First-principles data

Crystal, Space group, System, experiment, Theory, Calculated band gap [eV]
phenacite-type Ge3N4, -, -, -, r2SCAN+D3(BJ)-ATM, 2.73
MgSiAsP, "I212121, #24", -, -, r2SCAN meta-GGA, 1.56
Hf6Al3C2N, "C2/m, #12", -, -, rev-vdW-DF2, 0.00
SrAg2PbCl6, "R-3, #148", -0.75% uniaxial strain parallel to [1-100], -, r2SCAN meta-GGA, 3.72
Sr2CaSe3, "P-3m1, #164", in the Sr2CaS3 lattice, -, r2SCAN meta-GGA, 2.29
In3Al2SbSe6, "C2/m, #12", -, -, HSE12s, 0.18
NaRb2TlCl6, R-3, -, -, HSE06 hybrid DFT, 3.30
BaCaBiSbO6, R3, -, -, DD-r2SCANH, 4.10
SrSbPO6, "P312, #149", -, -, HSE06 hybrid DFT, 5.42
TaIrGe, "P-62m, #189", in the TaNiGe lattice, "unstrained TaIrGe (cubic half-Heusler (LiAlSi-type), F-43m): band gap 1.64 eV (ceramic, 300 K, UV-vis diffuse reflectance)", HSE06 hybrid DFT, 0.00
Rb2NaScCl6, "Fm-3m, #225", -, -, evGW0@r2SCAN, 8.14
CuGa7, Fm-3m, -, -, r2SCAN meta-GGA, 0.00
BaNi2As2, C2/m, -, "band gap 0 eV (a metal, no gap)", OFR2, 0.00
Na2MnSnCl6, "R3, #146", -, -, HISS, 4.38
ordered CdSe0.75Te0.25, "Cmmm, #65", -, -, r2SCAN meta-GGA, 0.00
ordered NbAs0.5P0.5, "Pc, #7", +1.8% shear deformation between [100] and [010], -, r2SCAN meta-GGA, 0.00
BaPtInSn2, "Imm2, #44", -, -, rev-vdW-DF2, 0.00
ordered In0.5Ga0.5P0.25As0.75, "P3m1, #156", -, -, HSE06 hybrid DFT, 0.48
GaAsSSe3, "P1, #1", in the GaPSSe3 lattice, -, DSH, 2.11
ordered SnWS1.5Se2.5, "Pm, #6", -, -, HISS+SOC, 0.00
BaSr4N2O2, "C2/m, #12", -, -, HSE06 hybrid DFT, 1.36
PbFI, P4/nmm, -, -, HSE06 hybrid DFT, 3.12
Al3N2P, "I-4m2, #119", in the Ga3N2P lattice, -, DFT (PBEsol), 0.00
ordered In0.25Al0.75P0.75Sb0.25, "Pmm2, #25", -, -, r2SCAN-L, 1.18